Compound; Symmetry; Method; Result; lab value
Gd3UN4; I4/mmm, No. 139; r2SCAN meta-GGA; volume 15 A^3/atom; -
Ca3WO6 (tricalcium tungstate); R3, No. 146; HSE06 hybrid DFT; theoretical bandgap 5.0 eV; Ca3WO6 (P21/c): band gap 3.6 eV (powder, diffuse reflectance)